{"formula": "ordered In0.4Ga0.4Al0.2Sb", "sg": "R3m, No. 160", "case": "biaxially strained by +0.75% in the (0001) plane", "xc": "PBE", "relative change in the (0001) interplanar spacing [%]": -0.395}
{"formula": "Ga4Sn3Si", "sg": "I-42m", "xc": "PET-OMAD-S (machine-learned potential)", "softest optical mode frequency at q = 0 (negative if unstable) [cm⁻¹]": 24.70}
{"formula": "MnP-type PtGe", "sg": "Pnma", "xc": "LDA", "volume [Å³/atom]": 16, "measured": "volume 16.08 Å³/atom (diffraction)"}
{"formula": "Sc2PtPdBi2", "sg": "R3m", "case": "on the lattice of Y2PtPdBi2", "xc": "PBE", "theoretical energy gap [eV]": 0.0}
{"formula": "alpha-germanium(II) telluride", "case": "+1.5% strain applied along the [11-20] axis", "xc": "PBE", "total energy per atom referenced to zero strain [meV per atom]": 1.195, "uniaxial stress (tension positive) [GPa]": 0.985}
{"formula": "ordered Sr0.5Ba0.5ZrO3", "sg": "P4/mmm, No. 123", "xc": "r²SCAN+rVV10", "electron effective mass [m_e]": 0.51}
{"formula": "ordered InP0.25As0.75", "sg": "Cmmm, No. 65", "xc": "GFN1-xTB (tight binding)", "softest optical mode frequency at q = 0 (negative if unstable) [cm⁻¹]": -36.26}
{"formula": "anatase (titanium(IV) oxide)", "case": "biaxially strained by +2% in the (001) plane", "xc": "PBEsol+D3(BJ)", "static relative permittivity": 79, "measured": "unstrained TiO2 (anatase, I41/amd): static permittivity 31 (298 K, at 1 MHz)"}